Calculated properties

Task: estimate the GW (G0W0@r²SCAN) result for Al<sub>5</sub>CsMg<sub>5</sub>Te<sub>14</sub>Zn (space group P1, #1) (start: r²SCAN).
Answer: computed electronic band gap 3.59 eV

Q: What does HSE06 hybrid DFT give for ordered BiSbTe<sub>0.5</sub>Se<sub>2.5</sub>S (space group Cm, #8)?
A: The computed electronic band gap is 1.17 eV.

Q: What does r²SCANh give for Ca<sub>2</sub>CrO<sub>6</sub>V (space group P2<sub>1</sub>/c, #14)?
A: The computed electronic band gap is 1.62 eV.

Q: What does r2SCAN meta-GGA give for AgAuGeSe<sub>3</sub> (space group Cc, #9)?
A: The computed electronic band gap is 1.38 eV.

Q: What does HSE06 hybrid DFT give for Ga<sub>2</sub>Ge<sub>2</sub>Ir<sub>2</sub>RuZn (space group Pnna, #52)?
A: The computed electronic band gap is 0.52 eV.

Task: estimate the HSE06 hybrid DFT result for Ho<sub>3</sub>O<sub>7</sub>Os (space group C222<sub>1</sub>, #20) (remark: 4f levels left out).
Answer: computed electronic band gap 2.28 eV

Task: estimate the r2SCAN meta-GGA result for Al<sub>5</sub>B<sub>16</sub>Ti<sub>2</sub>V (space group P6/mmm, #191).
Answer: computed electronic band gap 0.00 eV

Task: estimate the r2SCAN meta-GGA result for Mo<sub>4</sub>Re<sub>3</sub>RuZr<sub>4</sub> (space group P3m1, #156).
Answer: computed electronic band gap 0.00 eV

Task: estimate the HSE06 hybrid DFT result for Cs<sub>2</sub>In<sub>2</sub>O<sub>3</sub> (space group P2<sub>1</sub>3, #198).
Answer: computed electronic band gap 3.65 eV

Q: What does HSE06 hybrid DFT give for GdTaON2 (space group Pna21)?
A: The computed electronic band gap is 2.41 eV.

Q: What does HSE06 hybrid DFT give for Hf<sub>4</sub>In<sub>3</sub>Li<sub>3</sub>Ni<sub>4</sub>Sn (space group R3m, #160)?
A: The computed electronic band gap is 0.60 eV.

Task: estimate the HSE06 hybrid DFT result for GaGeNdO<sub>6</sub>Sr (space group P-1, #2) (remark: 4f levels left out).
Answer: computed electronic band gap 4.29 eV

Task: estimate the HSE06 hybrid DFT result for MnO<sub>3</sub>Zn<sub>2</sub> (space group Cmc2<sub>1</sub>, #36).
Answer: computed electronic band gap 1.98 eV

Q: What does HSE06 hybrid DFT give for AlGeSe (space group R-3m, #166)?
A: The computed electronic band gap is 1.38 eV.

Task: estimate the r²SCAN+rVV10 result for InSbSn<sub>3</sub> (space group Cc, #9).
Answer: computed electronic band gap 0.00 eV

Q: What does G0W0 with spin-orbit coupling give for Bi<sub>2</sub>O<sub>3</sub> (space group Pccn, #56)?
A: The computed electronic band gap is 3.55 eV.
Experimentally, Bi2O3 (P21/c) has a band gap of 2.8 eV (approximate).

Task: estimate the HSE06 hybrid DFT result for Bi<sub>2</sub>F<sub>9</sub>O<sub>6</sub>Y<sub>5</sub> (space group Cm, #8).
Answer: computed electronic band gap 4.76 eV

Q: What does HSE06 hybrid DFT give for AuBiLi<sub>2</sub>O<sub>4</sub> (space group I4/mcm, #140)?
A: The computed electronic band gap is 1.41 eV.

Q: What does HSE06 hybrid DFT give for CaNa<sub>8</sub>O<sub>12</sub>PdSc<sub>4</sub> (space group P-1, #2)?
A: The computed electronic band gap is 4.06 eV.

Task: estimate the HSE06 hybrid DFT result for As<sub>2</sub>MgZn<sub>2</sub> (space group I4<sub>1</sub>/acd, #142).
Answer: computed electronic band gap 1.36 eV

Q: What does HSE06 hybrid DFT give for AgLi<sub>5</sub>Ta<sub>2</sub>Te<sub>8</sub> (space group P-42m, #111)?
A: The computed electronic band gap is 2.26 eV.

Task: estimate the HSE06+D3 result for RaSnSeS2 (space group Pnma).
Answer: computed electronic band gap 1.05 eV

Q: What does DD-r²SCANH with spin-orbit coupling give for AgBr<sub>6</sub>CuHgZn (space group P222<sub>1</sub>, #17)?
A: The computed electronic band gap is 2.57 eV.

Task: estimate the HSE06 hybrid DFT result for Ga3AlO6 (space group R-3).
Answer: computed electronic band gap 4.83 eV
Measurements on Al0.5Ga1.5O3 (alloy, monoclinic beta, C2/m) find a band gap of 5.15 eV (film, XPS energy loss onset).